SrZnOsO5 in C2/c / r²SCAN / average volume per atom 13.2 Å³ per atom
TlYSe2 in R-3m / r²SCAN / average volume per atom 29.1 Å³ per atom
Ba2La2Co4O11 in Cmmm / r²SCAN / average volume per atom 12.7 Å³ per atom
Bi2Sn2Te5 in P3m1 / r²SCAN+rVV10 / average volume per atom 33.7 Å³ per atom
Ba2NI in R-3m / GGA-PBE / average volume per atom 32.3 Å³ per atom
SrSO4 in P21/m / GGA-PBE / average volume per atom 14.6 Å³ per atom [experiment: SrSO4 (Pnma): volume 12.79 Å³/atom (diffraction)]
S18Cl2 in C2 / r²SCAN+D4 / average volume per atom 27.8 Å³ per atom
ZrI in P4/nmm / rev-vdW-DF2 / average volume per atom 30.7 Å³ per atom
Cs2MnCrS4 in C2 / r²SCAN / average volume per atom 31.6 Å³ per atom
LiCr2MoO6 in P1 / GGA-PBE / average volume per atom 10.0 Å³ per atom
LaPtSb in F-43m / HSE / average volume per atom 26.4 Å³ per atom
TbAuO2 in R-3m / r²SCAN / average volume per atom 16.7 Å³ per atom
Y2Co15Zn2 in R-3m / r²SCAN / average volume per atom 12.9 Å³ per atom
Na6Ge2O7 in C2 / r²SCAN / average volume per atom 13.6 Å³ per atom
Sr2LaN2 in P63/mmc / r²SCAN+rVV10 / average volume per atom 24.9 Å³ per atom
KBaBi in F-43m / vdW-DF-cx / average volume per atom 47.3 Å³ per atom
Cs2NaIrF6 in P-3m1 / r²SCAN+rVV10 / average volume per atom 18.3 Å³ per atom
Ta3As2O10F in C2 / r²SCAN+rVV10 / average volume per atom 14.5 Å³ per atom
Rb2TaAgPo4 in C2 / r²SCAN+rVV10 / average volume per atom 39.5 Å³ per atom
rock-salt ZrC in Fm-3m / GGA-PBE / average volume per atom 13.1 Å³ per atom [experiment: volume 12.98 Å³/atom (298 K, diffraction)]
RuOF3 in Immm / r²SCAN / average volume per atom 14.1 Å³ per atom
ordered In0.5Al0.5F3 in R-3 / r²SCAN / average volume per atom 12.5 Å³ per atom
LaAgSb2 in P4/nmm / r²SCAN+rVV10 / average volume per atom 26.4 Å³ per atom
Th3NiAs6 in P2_1/m / r²SCAN / average volume per atom 22.5 Å³ per atom